{"formula": "YGaCO", "sg": "R-3m", "xc": "DFT-HSE06", "mass per unit volume [g/cm3]": 5.702, "average nearest-neighbor distance [Å]": 2.091, "a-axis length [Å]": 3.468, "cell length c [Å]": 31.31, "mean first-shell distance ⟨R⟩ for the Ga site [Å]": 1.924}
{"formula": "Ge2Bi2O5", "sg": "P-3m1", "xc": "r²SCAN+rVV10", "mass per unit volume [g/cm3]": 7.878, "average nearest-neighbor distance [Å]": 2.325, "a-axis length [Å]": 3.524, "cell length c [Å]": 12.60, "mean first-shell distance ⟨R⟩ for the O site [Å]": 2.412}
{"formula": "D019 WCo3", "sg": "P63/mmc", "case": "-3% biaxial strain in the (0001) plane", "xc": "HSEsol", "electronic density of states near the Fermi level (within about 0.2 eV) [states/eV per atom]": 0.186, "spin polarization around the Fermi energy [%]": -16.21, "max. atomic spin moment m_s [Bohr magnetons]": 1.066}
{"formula": "Ca3PI3", "sg": "Pmm2", "xc": "DFT-PBEsol", "reciprocal of the direction-averaged inverse hole effective mass [m_e]": 1.144}
{"formula": "Ga2Al2BP5", "sg": "R3m", "case": "under biaxial strain of +1.5% in the (10-10) plane", "xc": "DFT-HSE06", "calculated minimum direct band gap [eV]": 1.538}
{"formula": "ScAuAg", "sg": "I4mm", "case": "+1% uniaxial strain parallel to [110]", "xc": "DFT-r2SCAN", "min. optical phonon freq. at Γ (imag. as negative) [cm-1]": 103.3}
{"formula": "InGaAlP3", "sg": "P63mc", "xc": "DFT-PBEsol", "remark": "without LO-TO splitting", "highest Γ-point phonon frequency [cm-1]": 445}
{"formula": "SrNi2Si2", "sg": "I4/mmm", "xc": "PET-OMat-S (machine-learned potential)", "bulk modulus K [GPa]": 82}
{"formula": "ScGaAl2N4", "sg": "Cm", "xc": "SevenNet-l3i5+D3(BJ) (machine-learned potential)", "min. optical phonon freq. at Γ (imag. as negative) [cm-1]": 165.5}
{"formula": "InPS3Se", "sg": "P1", "xc": "N12", "calculated minimum direct band gap [eV]": 2.335}
{"formula": "MoPtNi2", "sg": "I-4m2", "xc": "HSE12s", "calculated VBM–CBM gap [eV]": 0.00}
{"formula": "LaAlCl6", "sg": "Fm-3m", "xc": "PBEsol+SOC", "bulk modulus K [GPa]": 42}
{"formula": "ordered Sn0.5Ge0.25Si0.25", "sg": "Pmm2", "case": "+1.5% (001) biaxial strain, out-of-plane dimension fixed", "xc": "AM05", "electronic density of states near the Fermi level (within about 0.2 eV) [states/eV per atom]": 0.072, "strain energy [meV/atom]": 4.682, "average in-plane stress (tensile positive) [GPa]": 1.732}
{"formula": "MnCo", "sg": "Pm-3m", "case": "under biaxial strain of +2.4% in the (110) plane", "xc": "DFT-PBEsol", "min. optical phonon freq. at Γ (imag. as negative) [cm-1]": 241.1}
{"formula": "TiCo2Al2", "sg": "I4/mmm", "xc": "r²SCAN-L", "remark": "doubtful: it includes the strain energy of another functional's geometry", "E_f [eV atom⁻¹]": -0.36}
{"formula": "Sc2Se2Te", "sg": "Immm", "case": "under biaxial strain of +1.5% in the (100) plane", "xc": "DFT-r2SCAN", "longest Se–neighbour distance in the first coordination sphere [Å]": 2.744, "strain along the (100) plane normal [%]": -0.704}
{"formula": "ferroelectric orthorhombic ZrO2", "case": "under biaxial strain of -1% in the (010) plane", "xc": "DSH", "calculated minimum direct band gap [eV]": 6.686, "experiment": "unstrained ZrO2 (monoclinic, P21/c): smallest direct gap = 5.3 eV (electron energy loss spectroscopy)"}
{"formula": "Mn2CoGa", "sg": "F-43m", "case": "under biaxial strain of +1.6% in the (111) plane", "xc": "DFT-r2SCAN", "atomic volume [Å3/atom]": 13.1}
{"formula": "Ta3Cu", "sg": "P4/mmm", "xc": "DFT-r2SCAN", "mass per unit volume [g/cm3]": 15.28, "average nearest-neighbor distance [Å]": 2.766, "a-axis length [Å]": 3.294, "cell length c [Å]": 6.072, "average nearest-neighbor distance at the 8-coordinate Cu site [Å]": 2.751}
{"formula": "In", "sg": "Cmcm", "xc": "SevenNet-l3i5 (machine-learned potential)", "remark": "doubtful: it relaxed to a cell whose proportions differ from the given one's by over 8%", "E − E(I4/mmm) [meV/atom]": 2.37}
{"formula": "Mg5SSe4", "sg": "R3m", "xc": "LAK", "remark": "doubtful: it includes the strain energy of another functional's geometry", "E_f [eV atom⁻¹]": -1.47}
{"formula": "HfWO4", "sg": "Cmmm", "xc": "OFR2", "calculated VBM–CBM gap [eV]": 0.00}
{"formula": "ordered Ta1.5Nb0.5W", "sg": "P4/mmm", "xc": "DFT-HSE06", "atomic volume [Å3/atom]": 17.2}
{"formula": "Al2BAs3", "sg": "Imm2", "case": "under biaxial strain of +1% in the (100) plane", "xc": "HSE03", "calculated minimum direct band gap [eV]": 1.554, "strain energy [meV/atom]": 2.632, "average in-plane stress (tensile positive) [GPa]": 2.145}